Calculated properties

With r²SCAN, we obtain for K2AgCrTe2 in Pccm, No. 49 a total magnetic moment per atom of 0.00 μB/atom.
With HSE06, we obtain for BaPbMgF6 in I4mm, No. 107 a heat of formation of -3.37 eV atom⁻¹.
With r²SCAN, we obtain for tetragonal diiron arsenide a total magnetic moment per atom of 1.10 μB/atom.
With r²SCAN, we obtain for NaZnAs in P4/nmm, No. 129 a density of 4.48 g/cc, an E_hull (compound itself excluded from the hull) of -94 meV atom⁻¹ and a cohesive energy of the solid of 2.35 eV atom⁻¹.
With r²SCAN, we obtain for CsYMgCl6 in P312, No. 149 a density of 2.49 g/cc, an E_hull (compound itself excluded from the hull) of 16 meV atom⁻¹ and a cohesive energy of the solid of 4.02 eV atom⁻¹.
Calculations on BaCaCl4 in C2/c with r²SCAN+rVV10 yield a heat of formation of -2.89 eV atom⁻¹.
Calculations on Rb3LiBe2F8 in P-3m1 with HSE06 yield a computed electronic band gap of 9.33 eV.
Calculations on ZnCrSe2 in I-42d, No. 122 with r²SCAN yield a heat of formation of -0.64 eV atom⁻¹.
Calculations on Gd2Si2B3 in Immm, No. 71 with PBE yield a shear modulus of 69 GPa and an elastic modulus of 171 GPa.
With r²SCAN+U, we obtain for NaMgCrF6 in C2, No. 5 an average volume per atom of 12.3 A^3/atom.
With r²SCAN+U, we obtain for yttrium chromate(VI) in R32, No. 155 (element: Li) a mean binding energy of lithium in the interstices of 3.00 eV atom⁻¹, an average open-circuit voltage (OCV) for Li insertion of 3.00 V, a volumetric strain ΔV/V_0 due to filling with Li of -25.4 %, a lithium atoms accommodated per host formula unit of 3 and an E_hull of the Li-filled phase (that phase excluded from the hull) of 103 meV atom⁻¹.
With PBE, we obtain for zirconium(II) chloride in Pnma, No. 62 an average volume per atom of 26.3 A^3/atom. In the lab, ZrCl2 (R3m) shows a volume of 21.33 Å³/atom (diffraction).